Calculated properties

ZnGa2GeN4 (I-42m) was studied in HSE, where its E_form equals -0.40 eV/atom. rock-salt LaTe (Fm-3m, No. 225) was studied in r²SCAN, where its E_form equals -1.84 eV/atom. As measured, it has a formation enthalpy of -279.2 kJ/mol, or -1.447 eV/atom (298 K, Knudsen effusion mass spectrometry). Pb1 Sn2 Te4 (R-3m, No. 166) was studied in r²SCAN+rVV10, where its total magnetic moment per atom equals 0.00 μ_B/atom. The (010) surface of Co2NiPt3 (Cmmm) was studied in r²SCAN, where its workfunction equals 5.04 eV. The (201) surface of Ce2Ta2C3 (Cmmm) was studied in r²SCAN, where its workfunction equals 2.57 eV. Within HSE06 with spin-orbit coupling, CuTaO3 (R-3c) is found to have a calculated energy gap of 2.06 eV. Measurements on it find a band gap of 2.23 eV (powder, diffuse reflectance). Within r²SCAN, Be3 Pd4 Si1 (Im-3m, No. 229) is found to have an area-averaged γ of the equilibrium crystal shape (ECS) of 1.47 J/m2, a relative area of the most exposed facet family in the Wulff construction of 64 %, an equilibrium morphology flatness of 1, an elongation of the equilibrium morphology of 1, a Wulff crystal sphericity of 0.96 and a formation energy ΔE_f for a 5 nm crystallite of -0.380 eV/atom. Within r²SCAN+U, Ca4 Ni3 O28 P8 Sc1 (P1, No. 1) is found to have an E_form of -2.71 eV/atom. Within r²SCAN, Be2 Cu3 Si1 Th3 (P-62m, No. 189) is found to have a largest atomic magnetic moment of 0.11 μ_B, a magnetic polarization J of 0.08 T and an abs(P(E_F)) of 10 %. Within r²SCAN, the (132) facet of Al1 N12 Ti9 (C2/m, No. 12) (slab: large) is found to have a hydrogen adsorption energy calculated with the r²SCAN functional of -0.62 eV, a ΔE_OH* (r2SCAN) of -0.76 eV and an E_ads(H) − E_ads(OH) (r²SCAN) of 0.13 eV. Within r²SCAN, N10 Sn2 Zr11 (R-3m, No. 166) is found to have a ρ of 7.39 g cm⁻³, a signed distance to the hull of all other phases (positive above) of 37 meV per atom, an atomization energy per atom of 6.80 eV/atom and a density of states at the Fermi level of 0.12 per eV per atom. Ac1 As1 O1 Rh1 (P4/nmm, No. 129) was studied in GGA-PBEsol, where its volume per atom equals 18.9 Å^3/atom.